Simulation summary

r2SCAN meta-GGA run on intermetallic LaAgPb₂Al in #119 finished: volume = 26.5 A^3/atom
r2SCAN meta-GGA run on cubic barium zirconate in #221 finished: volume = 14.9 A^3/atom; vs expt.: volume 14.73 Å³/atom (diffraction)
DFT (PBEsol) run on intermetallic Zr₂TiV₆Mn₃ in #71, uniaxial strain ε = -1% along [001] finished: volume = 13.7 A^3/atom
MACE-MPA-0 (machine-learned potential) run on RePt2 in I41/amd finished: volume = 15.4 A^3/atom
DFT (PBEsol) run on chalcopyrite ZnSiP2 in I-42d, -2.4% biaxial strain in the (110) plane finished: volume = 18.1 A^3/atom
DFT (PBEsol) run on intermetallic PdAl in #63 (remark: doubtful: the cell isn't fully relaxed) finished: volume = 14.7 A^3/atom
r2SCAN meta-GGA run on molybdenum phosphide (MoP) in #109 finished: volume = 14.5 A^3/atom; vs expt.: MoP (P-6m2): volume 14.35 Å³/atom (diffraction)
DFT (PBEsol) run on intermetallic CaAl₂ in #166 finished: volume = 23.5 A^3/atom; vs expt.: CaAl2 (Fd-3m): volume 21.49 Å³/atom (diffraction)
mBEEF run on zinc tungsten nitride (ZnWN₂) in #186, P = 5 GPa finished: volume = 10.3 A^3/atom
r2SCAN meta-GGA run on barium orthosilicate (Ba₂SiO₄) in #11 finished: volume = 17.7 A^3/atom; vs expt.: Ba2SiO4 (Pnma): volume 15.84 Å³/atom (diffraction)
SevenNet-l3i5 (machine-learned potential) run on NaIn3 in Pm-3m finished: volume = 26.5 A^3/atom
PET-OMat-S (machine-learned potential) run on intermetallic Fe₆IrGa in #166 finished: volume = 12.4 A^3/atom
rVV10 run on C3H6N8 in P-1 finished: volume = 8.5 A^3/atom; vs expt.: volume 8.57 Å³/atom (150 K, diffraction)
HSE06 hybrid DFT run on B2 S4 Sr1 in #148 finished: volume = 22.9 A^3/atom; vs expt.: volume 21.93 Å³/atom (diffraction)
MACE-MPA-0 (machine-learned potential) run on intermetallic CaMg₆Pr in #187 finished: volume = 26.7 A^3/atom
DFT-LDA run on tantalum niobium tungsten carbide (TaNb₂WC₄) in #160 finished: volume = 10.8 A^3/atom
DFT (PBEsol) run on intermetallic Ta₂Ru in #12, uniaxial strain ε = -2.4% along [100] finished: volume = 16.1 A^3/atom
MACE-MPA-0 (machine-learned potential) run on high-temperature hexagonal barium aluminate, under biaxial strain of +1.2% in the (0001) plane finished: volume = 15.8 A^3/atom; vs expt.: unstrained BaAl2O4 (P6322): volume 14.82 Å³/atom (diffraction)
r2SCAN meta-GGA run on sodium chromate (Na₂CrO₄) in #148, under biaxial strain of -0.5% in the (0001) plane finished: volume = 14.8 A^3/atom; vs expt.: unstrained Na2CrO4 (Cmcm): volume 13.84 Å³/atom (diffraction)
r²SCAN+rVV10 run on V7Co in Im-3m finished: volume = 12.6 A^3/atom
CHGNet 0.3.0+D3(BJ) (machine-learned potential) run on 1T-tin diselenide in #164, under biaxial strain of -0.75% in the (10-10) plane finished: volume = 24.5 A^3/atom; vs expt.: unstrained SnSe2 (P-3m1): volume 25.64 Å³/atom (diffraction)
r²SCAN+D3(BJ) run on bismuth telluride (Bi₁₀Te₃) in #166 finished: volume = 35.2 A^3/atom
optB88-vdW run on barium selenide (BaSe) in #186 finished: volume = 42.7 A^3/atom; vs expt.: BaSe (Fm-3m): volume 35.94 Å³/atom (diffraction)
DFT (PBEsol) run on bismuth scandate (BiScO₃) in #54 finished: volume = 14.8 A^3/atom; vs expt.: BiScO3 (C2): volume 13.73 Å³/atom (diffraction)